Computed values

Compound; Symmetry; Case; lab value; Theory; Result
Na₇GaCr₁₀O₂₀; R3m; -; -; r2SCAN+U; formation enthalpy -2.3 eV/atom
Sr₄Ca₄Ti₃Ge₅O₂₄; P1; pH: 7; -; a Pourbaix diagram (r2SCAN, with tabulated energies of ions and oxides); "ΔG_pbx (pH 7, 1.23 V) 0.19 eV/atom; proportion of atoms other than O and H forming aqueous or gaseous species at 1.23 V and pH 7 81 %; volume ratio of oxygen-containing solid products to the parent phase at pH 7 and 1.23 V 0.2"
Te₂S; Pm; -; -; r2SCAN+rVV10; formation enthalpy 0.1 eV/atom
Ca₃Cu₈O₁₁; Pmmn; -; -; r2SCAN+U+rVV10; formation enthalpy -1.5 eV/atom
CuCrTiO₄; P31m; -; -; r2SCAN+U; formation enthalpy -2.4 eV/atom
Cs₂Ag₂PaTe₄; C222; -; -; r2SCAN+rVV10; volume 38 Å3/atom
MgW2CoP4; Pnnm; -; -; r2SCAN+rVV10; formation enthalpy -0.4 eV/atom
LaRhH₃; Pm3̄m; -; -; DFT-r2SCAN; formation enthalpy -0.6 eV/atom
Mo₃Cr; P4/nmm; -; -; DFT-r2SCAN; "volumetric mass density 9.36 g/cm^3; energy above the convex hull of competing phases 89 meV per atom; cohesive energy E_c 5.01 eV/atom; DOS at E_F 0.34 per eV per atom"
Cs₂KLi₂I₅; Pnma; -; -; DFT-r2SCAN; "volumetric mass density 3.71 g/cm^3; cohesive energy E_c 2.75 eV/atom"
Cu₂NiGeS₄; Fmm2; -; -; DFT-r2SCAN; "volumetric mass density 4.46 g/cm^3; energy above the convex hull of competing phases 12 meV per atom; cohesive energy E_c 3.93 eV/atom"
TaGaC; P4/nmm; -; -; DFT-r2SCAN; "volumetric mass density 10.40 g/cm^3; cohesive energy E_c 6.56 eV/atom; DOS at E_F 0.263 per eV per atom"
Y2Cu2MgS5; P21/c; -; -; DFT-r2SCAN; magnetization M 0.0 Bohr magnetons per atom
VFe₂B₄; Immm; -; -; DFT-r2SCAN; calculated electronic band gap 0.0 eV
VBO₄; I4₁/amd; -; -; DFT-r2SCAN; magnetization M 0.0 Bohr magnetons per atom
CuMn2O4; Imma; -; CuMn2O4 (Fd-3m): density 5.01 g/cm³; r2SCAN+U; "volumetric mass density 5.36 g/cm^3; energy above the convex hull of competing phases 25 meV per atom; DOS at E_F 0.01 per eV per atom"
LiNiOF; Pmmn; -; -; r2SCAN+U; magnetization M 0.0 Bohr magnetons per atom
Ti2P; Pnnm; (100) surface; -; DFT-r2SCAN; workfunction 4.4 eV
WMo2N; C2/m; -; -; DFT-r2SCAN; "volumetric mass density 12.47 g/cm^3; energy above the convex hull of competing phases 53 meV per atom; cohesive energy E_c 6.23 eV/atom; DOS at E_F 0.53 per eV per atom"
Fe₃Cu₅; C2/m; -; -; DFT-r2SCAN; volume 12 Å3/atom
(111) Al₂Ge₂O₇ surface; C2/c; -; -; DFT-r2SCAN; surface energy 1.4 J m⁻²
Li₆Cu₅AuAs₂OCl₂; P4/mmm; -; -; DFT-r2SCAN; formation enthalpy -1.0 eV/atom
Al(IO₃)F₂; P6₃; -; -; diffusion Monte Carlo on cohesion (with LDA's fixed nodes, against r2SCAN); ΔE_coh (DMC − DFT) -0.08 eV/atom
MgRu₅; P6̄m2; -; -; DFT-r2SCAN; formation enthalpy 0.1 eV/atom